First-principles data

- Bi3NbO7 in C2221, No. 20: DFT-r2SCAN energy of the self-trapped hole level above the valence band maximum 1.18 eV, stabilisation energy of the self-trapped hole relative to the delocalised hole 0.48 eV
- aluminum orthoborate in C2/c, No. 15: r2SCAN+rVV10 modulus of rigidity 193 GPa, elastic modulus 468 GPa
- Ag4Cd7CuIIn4Se15 in P1, No. 1, (1 0 0)-oriented surface: DFT-r2SCAN (remark: may be polar) surface energy γ 0.4 J m⁻²
- ordered Mg0.8Zn0.2S in I4/m, No. 87: DFT-HSE06 calculated direct band gap 3.25 eV
- ordered Mg0.25Hg0.25Zn0.5Te in I-4, No. 82: G₀W₀@r2SCAN (with r2SCAN's spin-orbit coupling added) calculated direct QP gap (G₀W₀+SOC) 1.76 eV, calculated direct QP gap minus fundamental QP gap (G_0W_0, SOC included) 0.00 eV
- AsHfSi in P4/nmm, No. 129: DFT-r2SCAN modulus of rigidity 87 GPa, elastic modulus 213 GPa
- O10RbV4 in P21/m, No. 11: DFT-r2SCAN density 2.97 g cm⁻³, energy above the convex hull of competing phases 14 meV atom⁻¹, E_coh per atom 5.73 eV per atom
- Ag2SiAs2 in I-42d: r2SCAN+rVV10 formation energy 0.0 eV per atom
- Al12BaCd4S21 in Fmm2, No. 42: r2SCAN+rVV10 V/N 22 Å³/atom
- O3TeTh2 in P4/nmm, No. 129, ion: O, by: vacancy, directions: 1: r2SCAN+rVV10 (on a learned potential's structures, which DFT didn't relax again where its forces were small, with any size correction from that potential's own relaxations) O vacancy migration barrier along the lowest-energy path 0.69 eV
- F4O2SnTi in P-1, No. 2: r2SCAN+rVV10 formation energy -3.0 eV per atom
- B2Ru5WZr2 in P4/mbm, No. 127, (3 1 0)-oriented surface: DFT-r2SCAN surface energy γ 3.1 J m⁻²
- CdGa2SiAs4 in I-42m, (001) surface: r2SCAN+rVV10 surface energy γ 0.9 J m⁻²
- MnGe2O6 in P42/mnm, (100) surface: r2SCAN+U surface energy γ 1.3 J m⁻²
- PdSbAs in P213: DFT-r2SCAN density 8.13 g cm⁻³, energy above the convex hull of competing phases 11 meV atom⁻¹, E_coh per atom 3.50 eV per atom, total DOS at the Fermi energy 0.25 per eV per atom
- MgHg2Se2S in Cmc21, (100) surface: r2SCAN+rVV10 surface energy γ 0.3 J m⁻²
- fresnoite-type O8Rb2V3: r2SCAN+U V/N 17 Å³/atom
- CaCo(BO3)2 in R-3: DFT-r2SCAN density 3.68 g cm⁻³, E_coh per atom 5.91 eV per atom
- α-PbO2-type silica: DFT-HSE06 calculated direct band gap 7.85 eV; vs experiment: SiO2 (P42/mnm): optical gap = 8.75 eV (single crystal, 290 K, optical absorption threshold)
- CuGa4Rh2 in R-3m, No. 166, (11-20)-oriented surface: DFT-r2SCAN work function 4.7 eV
- As5B4Ga in I-4, No. 82: DFT-r2SCAN total magnetic moment per atom 0.0 μB per atom
- AlInS3 in P61, No. 169: DFT-HSE06 calculated direct band gap 3.56 eV, density 3.29 g cm⁻³, energy above the convex hull of competing phases -16 meV atom⁻¹
- Bi3SbSe4S4 in Cm, (010) surface: r2SCAN+rVV10 surface energy γ 0.5 J m⁻²
- MgAl2O4 in Cm: DFT-HSE06 calculated direct band gap 7.06 eV
- Nb4CoGa in Cmmm: DFT-r2SCAN V/N 16 Å³/atom
- In2N4SnZn in I-4, No. 82: r2SCAN+rVV10 density 6.77 g cm⁻³, energy above the convex hull of competing phases 15 meV atom⁻¹, E_coh per atom 3.84 eV per atom
- Be17W2 in R-3m, No. 166: r2SCAN+rVV10 total magnetic moment per atom 0.0 μB per atom
- As5C6Hf10 in P-6m2, No. 187, (0001)-oriented surface: DFT-r2SCAN work function 5.1 eV
- N4Ta3V in P-6m2, No. 187, (11-20)-oriented surface: DFT-r2SCAN surface energy γ 3.1 J m⁻²
- BCeN2 in P-1, No. 2, neutral N vacancy defect: DFT-r2SCAN vacancy-induced change in total magnetic moment 0.67 μB
- Mo2O6Rh in P42/mnm, No. 136, (1 1 0)-oriented surface: DFT-r2SCAN work function 5.5 eV
- Cu2BeSiTe4 in Pc: a fit to the RPA's screening (on r2SCAN's bands) screening wave vector 1.20 Å⁻¹